Task: estimate the vdW-DF2 result for Cd6SSeTe4 in Cm.
Answer: transverse acoustic velocity vT in polycrystalline form 1.274 km/s and Debye temperature (elastic) 127.5 K

Q: What does DFT-PBEsol give for Si7Sn9 in P3m1?
A: The mean atomic volume is 27.7 A^3/atom.

Task: estimate the DFT-PBEsol result for Au2CoInPd in P3m1.
Answer: total magnetic moment per atom 0.00 μ_B/atom

Task: estimate the PBEsol+DMFT result for B4VW in Pmma.
Answer: maximum long-time d-shell magnetic moment in the paramagnetic phase 0.214 μB, maximum short-time (τ = 0) d-shell moment 1.799 μB and quasiparticle mass enhancement 1/Z 1.153

Task: estimate the DFT (r2SCAN) result for α-quartz O2Si in P3_221 (sheared by +4.5% between the [0001] and [11-20] axes).
Answer: electron effective mass 0.50 m_e
In the lab, O2Si (amorphous) shows an electron mass of 0.5 m_e (film, tunnelling effective mass, thermally grown thin oxide, Fowler-Nordheim tunnelling).

Task: estimate the DFT-PBEsol result for CaMgO10Ti4 in Amm2.
Answer: mean atomic volume 13.8 A^3/atom

Q: What does HSE06+D3 give for In2S5Zn2 in R3m (-1.5% equibiaxial strain in (11-20))?
A: The calculated band gap is 1.16 eV.
Experiment gives unstrained In2S5Zn2 (IIIa, R3m) a band gap of 2.62 eV (300 K, direct, E perpendicular to c, reflection).

Task: estimate the DFT (r2SCAN) result for Ba2CrMnO6 in Fm-3m (at 10 GPa).
Answer: mean atomic volume 11.4 A^3/atom

Task: estimate the PBEsol+U result for cubic perovskite O3SrTi (+2.4% equibiaxial strain in (111)).
Answer: ε∞ (isotropic average) 5.867 and zero-frequency electronic refractive index (directional average) 2.422
Experiment gives unstrained O3SrTi (cubic perovskite, Pm-3m) an electronic permittivity of 5.1 (single crystal, ellipsometry). Experiment gives unstrained O3SrTi (cubic, Pm-3m) a refractive index of 2.409 (at 589 nm, synthetic).

Task: estimate the DFT-PBEsol result for Ir5Pd2RhZr8 in Cm.
Answer: density of states within about 0.4 eV of the Fermi energy 0.688 states/eV per atom

Task: estimate the MS-B86bl result for Al3PtTi2 in P6_3/mmc.
Answer: calculated band gap 0.00 eV

Q: What does AM05 give for GeMn in P6/mmm (without spin polarization)?
A: The density of states within about 0.4 eV of the Fermi energy is 1.503 states/eV per atom.

Q: What does r2SCAN+D3(BJ) give for BaIn2O4 in I4/mmm?
A: The bulk modulus K is 118 GPa.

Q: What does DFT-PBEsol give for gamma-MnS in P6_3mc (at 4.5 GPa) (remark: not the ground state)?
A: The density of states within about 0.2 eV of the Fermi energy is 0.805 states/eV per atom, the average band velocity magnitude at EF is 2.397 10⁵ m/s, the near-EF spin polarization is -38.51 %, the largest local spin magnetic moment μ_spin is 4.027 μB, the MCA energy (positive for easy-axis anisotropy) is 0.001 meV per atom and the Ku is 0.006 MJ/m³.
When MnS (wurtzite, P63mc) at ambient pressure is measured, the ordered moment is 5 μB (for Mn).

Q: What does SG4 give for CSe2 in P-3m1?
A: The density of states within about 0.4 eV of the Fermi energy is 0.549 states/eV per atom.

Task: estimate the r2SCAN+SOC result for AuSi4Sb2 in C2/m.
Answer: density of states within about 0.2 eV of the Fermi energy 0.298 states/eV per atom

Q: What does DFT-PBEsol give for MoO6Y3 in R-3 (remark: doubtful: a missing or small moment may come from starting with too little spin, or none)?
A: The mean atomic volume is 12.9 A^3/atom.

Task: estimate the DFT (r2SCAN) result for Cu2O4SnZn in P2/m (at 16 GPa).
Answer: median ħω of optical transitions 5.818 eV

Task: estimate the DFT (r2SCAN) result for PtLi8 in I4/mmm (-3.6% biaxial strain in the (001) plane, other dimensions held).
Answer: calculated band gap 0.00 eV

Q: What does DFT-PBEsol give for Ca2CuO4Zn in Cmmm?
A: The ΔHf is -1.99 eV atom⁻¹.

Q: What does Hartree-Fock give for CdGeK2SSe3 in Cmm2 (remark: doubtful: it includes the strain energy of another functional's geometry)?
A: The energy relative to the Cm ordering is 0.987 meV per atom.

Task: estimate the DFT (r2SCAN) result for Ge3Ta5Ti in R3 (+0.8% equibiaxial strain in (0001)).
Answer: strain perpendicular to the (0001) plane -0.917 %

Q: What does DFT-PBEsol give for AuCsTe3U in Cmcm?
A: The mean atomic volume is 33.9 A^3/atom.

Q: What does DFT-PBEsol give for N8Ti3Y5 in R-3m (C2/m-ordered, unlike-pair fraction 50%)?
A: The calculated band gap is 0.00 eV.